Calculated properties

Within PET-OMat-S (machine-learned potential), InGaAl2N4 [P-42m] (+2% biaxial strain in the (001) plane) is found to have a cell volume per atom of 12.4 Å3/atom.

RuCoAl [Cmcm] was studied in PBEsol+DMFT, where its largest screened d-shell local moment in the paramagnetic phase equals 1.131 μB, its highest instantaneous on-site magnetic moment of the d electrons equals 1.718 μB and its quasiparticle mass enhancement 1/Z equals 2.552.

Within LC-ωPBE, CsRbPdF4 [Pmmm] is found to have a wavenumber of the lowest-lying optical phonon at the Brillouin zone centre (negative if imaginary) of 52.68 cm⁻¹.

BaPbLu4O8 [Amm2] (+1.5% biaxial strain in the (001) plane) was studied in CHGNet 0.3.0 (machine-learned potential), where its E_strained − E_unstrained equals 3.516 meV per atom and its mean in-plane stress σ_∥ (positive = tensile) equals 2.473 GPa.

Nd3InN [Pm-3m] was studied in PBEsol+U+SOC, where its electronic DOS in a window of about ±0.2 eV centered on the Fermi energy equals 0.440 states/eV per atom, its highest spin moment of any atom equals 2.869 μB and its largest single-atom μ_orb (magnitude) equals 2.024 μB.

Within GGA-PBEsol, WRu2Ir [Cmcm] is found to have a cell volume per atom of 14.0 Å3/atom.

In the lab, HfS0.5Se1.5 (alloy, P-3m1) shows a band gap of 1.35 eV (300 K, optical absorption edge). Within HSE06+D3(BJ), ordered HfS0.5Se1.5 [C2/m] is found to have a calculated electronic band gap of 1.23 eV.

Within GGA-PBEsol, Hg4SSe2Te [P-4m2] is found to have a formation energy from the elements of -0.17 eV/atom.

Within PET-OMat-S (machine-learned potential), Ga7P2As2Sb3 [R3m] is found to have a formation energy from the elements of -0.22 eV/atom.

Within PET-MAD-S 1.6 (machine-learned potential), Rb2CaCl4 [I4/mmm] is found to have a wavenumber of the lowest-lying optical phonon at the Brillouin zone centre (negative if imaginary) of 24.06 cm⁻¹.

CaSnCl4 [C2/m] was studied in OFR2, where its m_e* equals 0.88 m_0.

SiCN2 [Pmn2_1] (+2% biaxial strain in the (001) plane) was studied in r²SCAN, where its wavenumber of the lowest-lying optical phonon at the Brillouin zone centre (negative if imaginary) equals 112.8 cm⁻¹, its average ε_∞ equals 5.155 and its isotropically averaged refractive index n(λ → ∞) equals 2.271.

Within PET-OMat-S (machine-learned potential), PbZn3SSe3 [Cm] (remark: without LO-TO splitting) is found to have a highest-frequency Γ mode without LO–TO splitting of 305 cm⁻¹.

Within r²SCAN, Au5In [P4/mmm] is found to have an a-axis lattice constant of 3.595 angstrom, a c-axis length of 8.558 angstrom, a calculated density of 16.51 g/cm³ and a mean nearest-neighbor separation of 2.840 angstrom.

Cd3HgZn2Te6 [Cm] was studied in HSE06, where its cell volume per atom equals 33.1 Å3/atom.

Rb2TlI3 [Immm] (-1.5% biaxial strain in the (001) plane) was studied in GGA-PBEsol, where its wavenumber of the lowest-lying optical phonon at the Brillouin zone centre (negative if imaginary) equals 26.50 cm⁻¹.

PtAu [P4/mmm] (1 + 1 superlattice) was studied in HSE06, where its electronic DOS in a window of about ±0.4 eV centered on the Fermi energy equals 0.537 states/eV per atom.

TiPtCu [P-6m2] was studied in r2SCAN+SOC, where its electronic DOS in a window of about ±0.2 eV centered on the Fermi energy equals 0.910 states/eV per atom and its average Fermi velocity equals 4.102 10⁵ m/s.

CsCaCO3F [P-6m2] was studied in HSE06, where its calculated electronic band gap equals 6.18 eV.

AuBO2 [Cc] was studied in MACE-MPA-0 (machine-learned potential), where its formation energy from the elements equals -1.54 eV/atom.

Within MGGAC, CsKH2I4 [I422] (at 1.5 GPa) is found to have a calculated electronic band gap of 4.43 eV.

HfAgCu4 [F-43m] was studied in GGA-PBEsol, where its formation energy from the elements equals -0.17 eV/atom.

Within rVV10, CaFe2I6 [C2/m] (on the lattice of PbFe2I6) (remark: doubtful: the cell isn't fully relaxed) is found to have a wavenumber of the lowest-lying optical phonon at the Brillouin zone centre (negative if imaginary) of -142.0 cm⁻¹.

YZrSn2 [Pm] was studied in r²SCAN, where its cell volume per atom equals 25.1 Å3/atom.

Be2HgZn3O6 [P3m1] was studied in CAM-B3LYP, where its calculated direct band gap equals 4.060 eV.

Li2BaCdSb2 [C2/m] was studied in GGA-PBEsol (remark: doubtful: the cell is unstable against strain in DFT), where its C11 equals 80.67 GPa, its C12 equals 24.65 GPa, its C13 equals 19.64 GPa, its C33 equals 76.87 GPa and its C44 equals 20.64 GPa.

Within mBEEF, HfCo3Al2 [P4/mmm] is found to have an electronic DOS in a window of about ±0.2 eV centered on the Fermi energy of 0.492 states/eV per atom.

Be4SiGe [R-3m] was studied in PET-OMAD-S (machine-learned potential), where its Voigt–Reuss–Hill shear modulus equals 45.60 GPa, its Young's modulus (Voigt–Reuss–Hill average) equals 117.0 GPa, its C11 equals 168.6 GPa, its C12 equals 58.47 GPa, its C13 equals 44.12 GPa and its C33 equals 180.8 GPa.

Ga3AlP3N [Pmm2] was studied in r²SCAN, where its cell volume per atom equals 17.5 Å3/atom.

iron disilicide (FeSi2) [Fm-3m] (-1% biaxial strain in the (111) plane) was studied in GGA-PBEsol, where its wavenumber of the lowest-lying optical phonon at the Brillouin zone centre (negative if imaginary) equals 309.4 cm⁻¹.

Within GGA-PBEsol, Ga2Al2B3P7 [I-4m2] is found to have a formation energy from the elements of -0.25 eV/atom.

When unstrained RbMgCl3 (6H, P63/mmc) is measured, the density is 2.77 g/cm³ (single crystal). Within r²SCAN, rubidium magnesium chloride (RbMgCl3) [Pm-3m] (-0.5% biaxial strain in the (110) plane) is found to have a calculated density of 2.881 g/cm³, a mean nearest-neighbor separation of 2.701 angstrom, a shortest Rb–neighbor distance in the first coordination shell of 3.522 angstrom, a distance from rubidium to the furthest atom in its first coordination sphere of 3.551 angstrom and a perpendicular strain ε_⊥ along the (110) normal of 0.326 %.